Calculated properties

BaNiO2 (P212121) by r2SCAN+U => largest atomic magnetic moment 1.61 μB, magnetization 0.00 T, ferromagnetic stabilization energy relative to the lowest competing magnetic order -11.7 meV per magnetic atom
Zr2Co17 (R-3m) by DFT-PBE => largest atomic magnetic moment 1.66 μB, magnetization 1.21 T, absolute value of the spin polarization at E_F 68 %, ferromagnetic stabilization energy relative to the lowest competing magnetic order 177 meV per magnetic atom
Na₂Ni₃(PO₄)₂(OH)₂ (C2/m) by DFT-r2SCAN => largest atomic magnetic moment 1.65 μB, magnetization 0.00 T, ferromagnetic stabilization energy relative to the lowest competing magnetic order -4 meV per magnetic atom
Fe₂F₅ (C2/c) by DFT-PBE => largest atomic magnetic moment 3.55 μB, magnetization 0.00 T, ferromagnetic stabilization energy relative to the lowest competing magnetic order -105 meV per magnetic atom
URuSi (Pnma) by DFT-r2SCAN => largest atomic magnetic moment 1.73 μB, magnetization 0.00 T, absolute value of the spin polarization at E_F 0.0 %, ferromagnetic stabilization energy relative to the lowest competing magnetic order -23.9 meV per magnetic atom
RbCr₂F₆ (P2/m) by r2SCAN+U => largest atomic magnetic moment 3.07 μB, magnetization 0.00 T, ferromagnetic stabilization energy relative to the lowest competing magnetic order -7 meV per magnetic atom
BaMn₂Ge₂ (I4/mmm) by DFT-PBE => largest atomic magnetic moment 3.17 μB, magnetization 0.00 T, absolute value of the spin polarization at E_F 0.0 %, ferromagnetic stabilization energy relative to the lowest competing magnetic order -79 meV per magnetic atom; vs experimental value: ordered moment 3.66 μB (for Mn, 2 K, neutron powder diffraction)
Cs₂AgMgF₆ (P4/mmm) by DFT-r2SCAN => largest atomic magnetic moment 0.30 μB, magnetization 0.00 T, ferromagnetic stabilization energy relative to the lowest competing magnetic order -20 meV per magnetic atom
AcVF₆ (R3̄) by r2SCAN+rVV10 (remark: the magnetic order is undecided) => largest atomic magnetic moment 1.51 μB, magnetization 0.23 T, ferromagnetic stabilization energy relative to the lowest competing magnetic order 0.0 meV per magnetic atom
Sr₂Cu₂CoO₂Se₂ (I4/mmm) by DFT-r2SCAN => largest atomic magnetic moment 2.39 μB, magnetization 0.00 T
TiZn (P4/mmm) by r2SCAN+rVV10 => largest atomic magnetic moment 0.73 μB, magnetization 0.00 T, absolute value of the spin polarization at E_F 0.0 %, ferromagnetic stabilization energy relative to the lowest competing magnetic order -4.8 meV per magnetic atom
KNiBr₃ (Pnma) by r2SCAN+U+rVV10 => largest atomic magnetic moment 1.64 μB, magnetization 0.00 T, ferromagnetic stabilization energy relative to the lowest competing magnetic order -2 meV per magnetic atom
Na₃MnScO₃F₂ (P3m1) by r2SCAN+U => largest atomic magnetic moment 3.95 μB, magnetization 0.00 T, ferromagnetic stabilization energy relative to the lowest competing magnetic order -151 meV per magnetic atom
ZnNiMnO₄ (Imma) by r2SCAN+U => largest atomic magnetic moment 2.64 μB, magnetization 0.16 T, ferromagnetic stabilization energy relative to the lowest competing magnetic order -34 meV per magnetic atom; vs experimental value: ZnNiMnO4 (spinel, Fd-3m): saturation moment per atom 0.124 μB
Ni₆SiSe₄ (I4/mmm) by r2SCAN+rVV10 (remark: the magnetic order is undecided) => largest atomic magnetic moment 0.79 μB, magnetization 0.00 T, absolute value of the spin polarization at E_F 0.0 %, ferromagnetic stabilization energy relative to the lowest competing magnetic order -3 meV per magnetic atom
Y₂Co₃Si₅ (C2/c) by DFT-r2SCAN (remark: the magnetic order is undecided) => largest atomic magnetic moment 0.64 μB, magnetization 0.00 T, absolute value of the spin polarization at E_F 0.0 %, ferromagnetic stabilization energy relative to the lowest competing magnetic order -3 meV per magnetic atom
Li₃MnN₂ (Ibam) by DFT-r2SCAN => largest atomic magnetic moment 2.91 μB, magnetization 0.21 T, absolute value of the spin polarization at E_F 36 %, ferromagnetic stabilization energy relative to the lowest competing magnetic order -115 meV per magnetic atom
Na₃CuFe₂O₆ (R3̄m) by r2SCAN+U (remark: the magnetic order is undecided) => largest atomic magnetic moment 4.02 μB, magnetization 0.00 T, ferromagnetic stabilization energy relative to the lowest competing magnetic order -2 meV per magnetic atom
Mn₂VF₆ (P312) by r2SCAN+U => largest atomic magnetic moment 4.30 μB, magnetization 0.31 T, ferromagnetic stabilization energy relative to the lowest competing magnetic order -28 meV per magnetic atom
Cs2NiRhO6 (C2/c) by r2SCAN+U => largest atomic magnetic moment 1.01 μB, magnetization 0.00 T, ferromagnetic stabilization energy relative to the lowest competing magnetic order -21 meV per magnetic atom
CrO(OH) (chromium oxyhydroxide) (Pmn2₁) by r2SCAN+U => largest atomic magnetic moment 2.41 μB, magnetization 0.00 T, ferromagnetic stabilization energy relative to the lowest competing magnetic order -3 meV per magnetic atom
GdCI (C2/m) by r2SCAN+rVV10 => largest atomic magnetic moment 6.93 μB, magnetization 0.00 T, absolute value of the spin polarization at E_F 0.0 %, ferromagnetic stabilization energy relative to the lowest competing magnetic order -14 meV per magnetic atom
NpPd₃Si₂ (Imma) by DFT-PBE => largest atomic magnetic moment 3.87 μB, magnetization 0.53 T, absolute value of the spin polarization at E_F 52 %, ferromagnetic stabilization energy relative to the lowest competing magnetic order 5 meV per magnetic atom
BaFe2Se2S2 (Cm) by DFT-r2SCAN => largest atomic magnetic moment 3.19 μB, magnetization 0.00 T